B2 ZrRu (Pm-3m)
functional: optB86b-vdW
formation enthalpy: -0.66 eV per atom
expt.: formation enthalpy -150 kJ/mol (calorimetry)

chromium germanium carbide MAX phase
functional: r²SCANh
formation enthalpy: 0.01 eV per atom

rhombohedral antimony triiodide (R-3, #148)
functional: BLYP
remark: it relaxed far from the starting structure
formation enthalpy: -0.37 eV per atom
expt.: formation enthalpy -100.42 kJ/mol (298 K)

zinc aluminate spinel (Fd-3m, #227)
functional: PBE0
formation enthalpy: -2.78 eV per atom
expt.: formation enthalpy -2071 kJ/mol (298 K)

rock salt silver fluoride (Fm-3m, #225)
functional: r²SCANh
formation enthalpy: -1.18 eV per atom
expt.: formation enthalpy -204.6 kJ/mol (rock salt (B1), 298.15 K)

orthorhombic europium(III) fluoride
functional: BEEF-vdW, with its ensemble's spread
formation enthalpy: -3.65 eV per atom
expt.: formation enthalpy -1636 kJ/mol, or -4.238 eV/atom (298 K)

rock salt sodium chloride (Fm-3m, #225)
functional: r²SCAN-L
formation enthalpy: -2.04 eV per atom
expt.: formation enthalpy -411 kJ/mol (298 K, thermochemical table)

wurtzite copper hydride
functional: vdW-DF3-opt2
formation enthalpy: 0.12 eV per atom
expt.: formation enthalpy 5.1 kcal/mol, or 0.111 eV/atom (298 K)